DFT results

| formula | space group | case | theory | result | expt. |
|---|---|---|---|---|---|
| CdZn(OH)4 | P-3m1 | - | r2SCAN+rVV10 | calculated band gap Eg 2.57 eV | - |
| Al2LiSe3I | #8 | - | hybrid DFT (HSE06) | calculated band gap Eg 2.86 eV | - |
| TlInSe2 (thallium indium selenide) | #227 | - | r2SCAN+rVV10 | net spin moment 0.00 Bohr magnetons per atom | - |
| AgCdScI6 | P312 | - | r2SCAN+rVV10, averaged at 300 K | mean hole effective mass mh* 1.23 m0 | - |
| ZnAgMgLi | #216 | - | DFT (r2SCAN) | lowest principal value of ρe-ph at 300 K from the r2SCAN functional 5.87 uOhm cm; resistivity anisotropy ρ_max/ρ_min (r2SCAN) 1; phonon-limited electrical resistivity at 77 K from the Ziman formula 0.99 uOhm cm; r2SCAN relative temperature coefficient of the electron-phonon resistivity, d(ln ρ)/dT, at 300 K 0.37 % per K; τ_Drude (300 K, r2SCAN) 12.5 fs; ħω_p (r²SCAN) 8.15 eV | - |
| CuGe2P3 | #36 | - | HSE06+D3 | atomic volume 18.5 Å³/atom | - |
| BiF4 | #125 | - | r2SCAN+rVV10 | formation enthalpy -2.16 eV per atom | - |
| Sn2In6Ca | #69 | - | DFT (r2SCAN) | spectrally averaged (700–1350 nm) volume-normalised absorption of a small nanosphere in water 1.5 μm² per μm³; spectrally averaged (400–700 nm) volume-normalised absorption of a small nanosphere in water 7.8 μm² per μm³ | - |
| DyLiO2 | #14 | - | DFT (r2SCAN) | atomic volume 12.9 Å³/atom | volume 13.18 Å³/atom (diffraction) |
| Cs3Rh6Bi2As4 | I4/mmm | - | r2SCAN, from the Fermi surface | average Drude plasma frequency 3.02 eV | - |
| SnI2 (stannous iodide) | #141 | - | r2SCAN+rVV10 | mass per unit volume 5.02 g/cm3; E_coh 2.61 eV per atom | SnI2 (C2/m): density 5.28 g/cm³ (298 K), cohesive energy 2.27 eV per atom (heats of formation) |
| Lu2CdIn4Sn | I4/mmm | - | r2SCAN+rVV10 | atomic volume 23.2 Å³/atom | - |
| Sr2PBr | R-3m | - | hybrid DFT (HSE06) | calculated band gap Eg 2.22 eV | - |
| Ba2B3S6Br | #174 | - | hybrid DFT (HSE06) | static k value 6.6 | - |
| SiCH2Br2 | #40 | - | r2SCAN+rVV10 | net spin moment 0.00 Bohr magnetons per atom | - |
| ordered Ga0.125Al0.875 | #225 | - | DFT (r2SCAN) | atomic volume 16.0 Å³/atom | - |
| RhLaSe | #216 | temperature: 300 | Boltzmann equation in r2SCAN+rVV10 | mean ratio of phonon line width to phonon frequency at 300 K (DFT-BTE, r2SCAN) 45.0 % | - |
| TlOBr | Pmmn | - | r2SCAN+rVV10 | me* 0.21 m0 | - |
| Pd2Ca5 | #15 | - | DFT (r2SCAN) | electron group velocity at the Fermi surface 3.76 10⁵ m/s | - |
| Bi2In3 | #164 | - | r2SCAN+rVV10 | mass per unit volume 8.04 g/cm3; E_coh 2.55 eV per atom; density of states at the Fermi energy 0.398 per eV per atom | - |
| SbBr3 (antimony(III) bromide) | #194 | - | HSE06+D3 | atomic volume 35.9 Å³/atom | SbBr3 (P212121): volume 34.39 Å³/atom (diffraction) |
| SnCdTeO6 | #149 | - | a calculation of effective masses (r2SCAN on HSE06's structure, without spin-orbit coupling) | mh* along the lightest direction 2.37 m0; largest principal effective mass of holes 7.41 m0; separation ΔE between the top valence band and the next lower band at the hole band edge 0.19 eV; minimum interband spacing to the next-higher band over near-edge electron states 4.28 eV; minimum VB1–VB2 splitting over states near the VBM 0.01 eV | - |
| MoMnRh2 | P4/mmm | double counting: fixed, kelvin: 600 | PBEsol+DMFT at 600 K with a fixed double counting, paramagnetic | DMFT gap in the paramagnetic phase 0.0 eV; largest screened local moment along one axis from paramagnetic DMFT 3.7 Bohr magnetons; maximum root-mean-square z component of the instantaneous local moment in DMFT 3.82 Bohr magnetons | - |
| BeTiB | #74 | - | DFT-PBE | formation enthalpy -0.61 eV per atom | - |
| BeP2O4F4 | #15 | - | DFT (r2SCAN) | formation enthalpy -2.75 eV per atom | - |
| InCsI3 | #221 | - | r2SCAN+rVV10 | minimum plasma energy over polarizations 2.90 eV; total solar absorptance of a smooth, flat surface 71 % | - |
| KGaS2 (potassium gallium disulfide) | #122 | gap: HSE06, wavelength: 1064, thickness: 500 | PBE with independent particles and HSE06's gap, where absorption reaches 1 per μm | photon energy at α = 1 × 10⁴ cm⁻¹ 3.63 eV | - |
| Ti3PtN2 | #194 | - | DFT (r2SCAN) | mass per unit volume 8.72 g/cm3; energy above the convex hull of competing phases 52 meV atom⁻¹; E_coh 6.47 eV per atom; density of states at the Fermi energy 0.44 per eV per atom | - |
| Zn2P2S6 (zinc hexathiohypodiphosphate) | #12 | - | r2SCAN+rVV10 | formation enthalpy -0.53 eV per atom | - |
| ordered In0.5Al0.5S | #140 | - | r2SCAN+rVV10 | atomic volume 22.7 Å³/atom | - |
| CaPtAs | I41md | - | DFT (r2SCAN) | formation enthalpy -1.15 eV per atom | - |
| CsBiF4 | P21 | - | rev-vdW-DF2 | atomic volume 23.1 Å³/atom | - |